Computed values

* NbFeSn₂O₆ [P4/mmm]: DFT (PBEsol) density of states within about 0.2 eV of the Fermi level 0.322 states/eV per atom, spin polarisation near the Fermi level -50.42 %, largest spin moment on one atom 2.694 μB
* hcp scandium [P6₃/mmc]: DFT (PBEsol) density of states within about 0.2 eV of the Fermi level 1.913 states/eV per atom, mean Fermi velocity 2.451 10⁵ m/s
* Cu₂As [P4/nmm]: DFT-LDA density of states within about 0.2 eV of the Fermi level 0.328 states/eV per atom
* HfTiCN [P4/mmm], -1% biaxial strain in the (001) plane: DFT (r2SCAN) density of states within about 0.2 eV of the Fermi level 0.290 states/eV per atom, mean Fermi velocity 6.838 10⁵ m/s, energy relative to the unstrained cell 4.449 meV/atom, mean in-plane stress, positive in tension -6.483 GPa
* NbTi₂CN₂ [P3̄m1], -4.5% biaxial strain in the (0001) plane: DFT (PBE) (remark: doubtful: the k-mesh, or the interpolation on it, may be too coarse) density of states within about 0.2 eV of the Fermi level 0.370 states/eV per atom
* InTi₂S₃ [P3̄m1], on the lattice of Zr2InS3: DFT (r2SCAN) density of states within about 0.2 eV of the Fermi level 0.644 states/eV per atom
* AgOsYLu [F4̄3m]: PBEsol+SOC density of states within about 0.2 eV of the Fermi level 0.530 states/eV per atom, mean Fermi velocity 5.622 10⁵ m/s
* Au (gold): WC density of states within about 0.2 eV of the Fermi level 0.288 states/eV per atom, mean Fermi velocity 13.26 10⁵ m/s, Drude plasma energy (mean over directions) 8.870 eV, resistivity times mean free path, ρλ (mean over directions) 8.431 10⁻¹⁶ Ω m² [expt.: plasma energy 9.03 eV (Drude fit by eye to infrared optical constants)]
* rock-salt cadmium telluride [Fm3̄m]: AM05 density of states within about 0.2 eV of the Fermi level 0.433 states/eV per atom, mean Fermi velocity 5.742 10⁵ m/s
* Fe5Co2MnNi2 [P4/mmm], at 6 GPa: DFT (PBE) density of states within about 0.2 eV of the Fermi level 1.193 states/eV per atom, spin polarisation near the Fermi level -45.02 %, largest spin moment on one atom 2.718 μB
* MnFe3Co2Ni2 [Fmmm], +1% biaxial strain in the (001) plane: DFT (PBE) density of states within about 0.2 eV of the Fermi level 0.986 states/eV per atom, spin polarisation near the Fermi level -66.76 %, largest spin moment on one atom 3.127 μB, energy relative to the unstrained cell 1.728 meV/atom, mean in-plane stress, positive in tension 2.797 GPa
* FeCo [Pm3̄m]: DFT (PBE) density of states within about 0.2 eV of the Fermi level 0.723 states/eV per atom, mean Fermi velocity 3.472 10⁵ m/s, spin polarisation near the Fermi level -62.24 %, largest spin moment on one atom 2.716 μB [expt.: ordered moment 3 μB (B2, for Fe, ordered alloy, approximate value, polarised neutron diffraction)]